Simulation summary

[r²SCAN+rVV10] Sc5SbTe5 (C2/m): total magnetic moment per atom = 0.0 μB per atom
[r2SCAN meta-GGA] Ti3Cr2Si3 (Cmcm): site magnetic moment (max.) = 2.32 μ_B, magnetic polarization J = 0.00 T, absolute spin polarisation at the Fermi level = 0.00 %, energetic preference for ferromagnetism over the lowest-lying alternative ordering = -5 meV per magnetic atom
[r2SCAN meta-GGA] (20-1) AuGe6P6 surface (C2/m): surface formation energy = 0.1 J/m^2
[HSE06 hybrid DFT] Ba2ZnH2O2 (I4/mmm): atomic volume = 17 Å^3/atom
[r2SCAN meta-GGA] Rh2MnPb (Fm-3m): total magnetic moment per atom = 1.3 μB per atom; vs experiment: saturation moment per atom = 1.03 μB (saturation magnetisation)
[DD-r²SCANH with spin-orbit coupling] AgAuInGaO4 (P21/m): smallest vertical gap relative to the band gap Eg, both from DD-r2SCANH = 0.30 eV
[r2SCAN meta-GGA] TiAl2 (Immm): D_calc = 3.50 g/cm^3, energy relative to competing phases = 270 meV per atom, E_coh = 4.16 eV atom⁻¹, electronic DOS g(EF) = 0.83 per eV per atom; vs experiment: TiAl2 (I41/amd): density = 3.512 g/cm³ (X-ray density)
[r2SCAN meta-GGA] Co2Sn5 (C2/c): D_calc = 8.46 g/cm^3, energy relative to competing phases = 179 meV per atom, E_coh = 3.50 eV atom⁻¹, electronic DOS g(EF) = 0.51 per eV per atom
[r²SCAN+U] Fe4B6O13 (I-42m): D_calc = 3.85 g/cm^3, energy relative to competing phases = -18 meV per atom
[r²SCAN+rVV10] Bi2S (P2/m): D_calc = 8.15 g/cm^3, energy relative to competing phases = 57 meV per atom, E_coh = 2.92 eV atom⁻¹, electronic DOS g(EF) = 0.00 per eV per atom
[r2SCAN meta-GGA] KNaSnS3 (Pnma): D_calc = 2.69 g/cm^3, energy relative to competing phases = 47 meV per atom, E_coh = 3.35 eV atom⁻¹
[r2SCAN meta-GGA] Pd5Pb3 (Pmma), neutral palladium-site vacancy, Pd-rich regime: ΔEf = 0.1 eV
[r²SCAN+rVV10] (XeF2)(TeF6) (R-3), (3-1-21) surface: surface formation energy = 0.1 J/m^2
[r²SCAN+rVV10] Mg3In2AlP3Se3 (Pmn21): atomic volume = 25 Å^3/atom
[r2SCAN meta-GGA] Zr6Nb2C7 (P4332): atomic volume = 13 Å^3/atom
[r2SCAN meta-GGA] Ti2AlSi3 (Amm2): G = 108 GPa, elastic modulus = 256 GPa
[r2SCAN meta-GGA] Ba3Sc2Te2O12 (Pn-3m), (210) surface (remark: may be polar): surface formation energy = 1.4 J/m^2
[DD-RSH-CAM with spin-orbit coupling] Cd6(OH)S5Cl (P21/m): calculated DD-RSH-CAM minimum direct gap minus fundamental gap = 0.00 eV
[DFT (PBEsol)] NbCoAl (Cmcm): D_calc = 7.26 g/cm^3, energy relative to competing phases = 46 meV per atom, electronic DOS g(EF) = 1.22 per eV per atom
[r2SCAN meta-GGA] Zr2Fe3Ni (P-43m): incompressibility = 136 GPa
[r2SCAN meta-GGA] (0001) Zr5Tl6C4 surface (P-3m1) (remark: on the first side of (0001), nearest to Tl): dissociative adsorption barrier of gas-phase H2 (r2SCAN) = 1.64 eV, transition-state energy ETS for dissociative adsorption of H2 (r²SCAN) = 1.64 eV, energy of dissociatively adsorbed H2 with adjacent fragments, using the r²SCAN functional = 1.18 eV
[DFT (PBEsol)] (11-21) Na3Ga3(TeO6)(AsO4)2 surface (P321) (remark: may be polar): surface formation energy = 0.9 J/m^2
[r²SCANh] Ag16Al15SbSe24S8 (P1): D_calc = 4.78 g/cm^3
[r2SCAN meta-GGA] Zr2MnGe2 (P4/mbm): average vacancy-set energy = 1.95 eV